Calculated properties

Within PET-OMat-S (machine-learned potential), Mg$_2$ScNi$_9$ (R$\bar{3}$m, No. 166) (biaxially strained by +2% in the (0001) plane) is found to have an atomic volume of 13.2 A^3/atom.
MgVS2 (C2/m) was studied in PBEsol, where its atomic volume equals 16.0 A^3/atom.
UFe3B2 (P6/mmm) was studied in rSCAN, where its atomic volume equals 10.4 A^3/atom. In the lab, it shows a volume of 11.04 Å³/atom (diffraction).
CSe2 (Pnma) was studied in r2SCAN+D3(BJ), where its atomic volume equals 29.2 A^3/atom.
Within PET-OMat-S (machine-learned potential), Nb$_2$Ir$_5$Mn (Amm2, No. 38) is found to have an atomic volume of 15.0 A^3/atom.
Within PBEsol, YNi$_2$Ga (P6$_3$/mmc, No. 194) is found to have an atomic volume of 15.9 A^3/atom.
ZrS (P4/nmm) (+1% uniaxial strain along [100]) was studied in MACE-MPA-0 (machine-learned potential), where its atomic volume equals 18.2 A^3/atom. Measurements on unstrained ZrS (P4/nmm) find a volume of 19.88 Å³/atom (diffraction).
NaAu$_3$HfTe$_4$ (P$\bar{4}$3m, No. 215) (biaxially strained by +1.2% in the (001) plane) was studied in PBEsol, where its atomic volume equals 30.4 A^3/atom.
Within LAK, BaSrMgH$_6$ (P3m1, No. 156) is found to have an atomic volume of 13.4 A^3/atom.
Within rVV10, C16H8N2 (P-1) (at 0.5 GPa) is found to have an atomic volume of 9.8 A^3/atom. In the lab, C16H8N2 (P-1) at ambient pressure shows a volume of 10.38 Å³/atom (103 K, diffraction).
PtPd$_3$Ni$_4$ (I4/mmm, No. 139) was studied in EAM (force field), where its atomic volume equals 12.9 A^3/atom.
ZrMoCN (R3m) was studied in PBEsol, where its atomic volume equals 11.0 A^3/atom.
Within r2SCAN, V$_5$S$_8$ (C2/m, No. 12) (biaxially strained by +1% in the (100) plane) is found to have an atomic volume of 17.8 A^3/atom.
Nb$_3$Pt$_2$ (P6$_3$/mmc, No. 194) was studied in MS0, where its atomic volume equals 19.0 A^3/atom.
Within HSE06, CsRbAg$_6$Te$_4$ (C2/m, No. 12) (uniaxial strain ε = +1.6% along [001]) is found to have an atomic volume of 40.0 A^3/atom.
RbKH$_2$S$_2$O$_6$ (P1, No. 1) (uniaxial strain ε = -3% along [001]) was studied in r2SCAN, where its atomic volume equals 14.0 A^3/atom.
Within HSE06, Zr$_4$GaSi (I422, No. 97) (under 3 GPa pressure) is found to have an atomic volume of 19.4 A^3/atom.
Sr$_2$Cu$_2$Al (R$\bar{3}$m, No. 166) (biaxially strained by +2.4% in the (0001) plane) was studied in PET-OMat-S (machine-learned potential), where its atomic volume equals 30.7 A^3/atom.
Within r2SCAN, Ta8Ru3Zn (P4/mmm) is found to have an atomic volume of 16.5 A^3/atom.
Te (P4$_1$, No. 76) was studied in HSE06+D3(BJ), where its atomic volume equals 30.6 A^3/atom. In the lab, Te (P3121) shows a volume of 33.94 Å³/atom (diffraction).
Sr$_2$CoN$_2$O$_8$ (C2/m, No. 12) was studied in MACE-MPA-0 (machine-learned potential), where its atomic volume equals 13.7 A^3/atom.
TaAl$_2$ (P6$_4$22, No. 181) was studied in PBEsol, where its atomic volume equals 16.5 A^3/atom.
Na$_2$AgAuSe$_2$ (P$\bar{6}$m2, No. 187) was studied in HSE06, where its atomic volume equals 23.1 A^3/atom.
Within PET-MAD-S 1.6+D3(BJ) (machine-learned potential), AuC$_2$N$_3$ (Cmcm, No. 63) is found to have an atomic volume of 13.6 A^3/atom.